DFT results

2H-CuInO2 (P63/mmc), -3.6% biaxial strain in the (0001) plane | MACE-MPA-0 (machine-learned potential) | average volume per atom 13.7 Å³ per atom [experiment: unstrained CuInO2 (R-3m): volume 13.60 Å³/atom (diffraction)]
MoWS4 (P-6m2), -0.5% biaxial strain in the (0001) plane | PET-OMat-S+D3(BJ) (machine-learned potential) | average volume per atom 17.4 Å³ per atom